Calculated properties

PET-OMAD-S (machine-learned potential) run on Zn4RhSc in F-43m, cubic finished: V/N = 14 Å^3/atom
HSE06 hybrid DFT run on Rh4TiHf3As4 in P-43m, cubic finished: V/N = 18 Å^3/atom
PET-OMat-S (machine-learned potential) run on InNiCa2 in P4/mmm, tetragonal finished: V/N = 24 Å^3/atom
SevenNet-0 (machine-learned potential) run on VNb3C2N2 in P3m1 finished: V/N = 11 Å^3/atom
r2SCAN meta-GGA run on Ga2Zn2Y in I4/mmm, tetragonal, at 4.5 GPa finished: V/N = 17 Å^3/atom
HSE06 hybrid DFT run on IrLi4O4 in C2/m, monoclinic (remark: not the ground state) finished: V/N = 13 Å^3/atom
PET-OMat-S (machine-learned potential) run on NiRhTi2 in P4/mmm, tetragonal finished: V/N = 14 Å^3/atom
GFN1-xTB (tight binding) run on Ga4BAs5 in I-4m2, tetragonal, +1% uniaxial strain along [100] finished: V/N = 22 Å^3/atom
HSE06 hybrid DFT run on MoCs2F5 in P4/mmm, tetragonal, +0.75% biaxial strain in the (001) plane (remark: not the ground state) finished: V/N = 24 Å^3/atom
DFT (PBEsol) run on Sc3Zr in I4/mmm finished: V/N = 23 Å^3/atom
DFT (PBEsol) run on Cd4K2RbCsAs4 in C2/m, monoclinic, +1.2% uniaxial strain along [001] finished: V/N = 31 Å^3/atom
MACE-MPA-0 (machine-learned potential) run on In3Hg2Na3Te8 in P-4, tetragonal finished: V/N = 38 Å^3/atom
TPSS run on Al4PAs2Sb in P-4m2, tetragonal finished: V/N = 24 Å^3/atom
BEEF-vdW run on GaAlIn2Te4 in I-42m, tetragonal finished: V/N = 33 Å^3/atom
PBEsol+D3 run on AlAuS2 in C2/c, monoclinic finished: V/N = 18 Å^3/atom
HSE06 hybrid DFT run on scandium tantalate in Cmmm, orthorhombic finished: V/N = 12 Å^3/atom
HISS run on Ta4WN5 in P-6m2 finished: V/N = 10 Å^3/atom
HSE06 hybrid DFT run on Ga2InNi3Fe3Nb3 in Imm2, orthorhombic finished: V/N = 14 Å^3/atom
Stillinger-Weber (force field) run on Cd8S6TeSe in Pm, monoclinic finished: V/N = 26 Å^3/atom
SCAN run on alpha-titanium in P63/mmc, hexagonal finished: V/N = 17 Å^3/atom [experiment: volume = 17.66 Å³/atom (diffraction)]
DFT (PBEsol) run on BaInZnGa2 in F222 finished: V/N = 23 Å^3/atom
r2SCAN meta-GGA run on ZnO2 in Pa-3 finished: V/N = 10 Å^3/atom
DFT (PBEsol) run on W2Ru2CN in Pm finished: V/N = 11 Å^3/atom
DFT-LDA run on Cd3HgS3Se in R3m, rhombohedral finished: V/N = 25 Å^3/atom